Computed values

formula; space group; case; functional; remark; result; experiment
Sc2In2GaN5 (scandium indium gallium nitride); R3m; -; DFT-PBEsol; -; "second-order elastic constant C33 380.3 GPa; second-order elastic constant C44 90.55 GPa; Poisson's ratio (Voigt–Reuss–Hill average) 0.276; speed of sound (longitudinal, polycrystalline) 7.122 km s⁻¹; polycrystalline transverse sound velocity 3.965 km s⁻¹; Debye temperature from elastic wave velocities 584.6 K"; -
Hf3VO8; Immm; -; DFT-PBEsol; -; incompressibility 223 GPa; -
Li2RaGeSe4; I-42m; -; DFT-PBEsol; -; average volume per atom 26 Å^3/atom; -
Fe-Ga-Al compound Fe3GaAl2; P4/mmm; -; DFT-PBEsol; -; average volume per atom 12 Å^3/atom; -
Sc2Hg2Cu2TeS5; P1; -; HISS+SOC; doubtful; hole effective mass m_h* harmonically averaged over directions 0.866 m_0; -
Ba3SiO; Imma; at 3 GPa; r2SCANh; -; calculated electronic band gap 0.5 eV; Ba3SiO (orthorhombic inverse perovskite, Pnma) at ambient pressure: band gap 0.62 eV (ceramic, 300 K, diffuse reflectance)
LiSn2Cl5 (lithium tin chloride); P1; -; DFT-HSE06; -; average volume per atom 30 Å^3/atom; -
Cd6S5Se; Pmm2; -; r2SCAN+D4; -; electron effective mass 0.14 m_0; -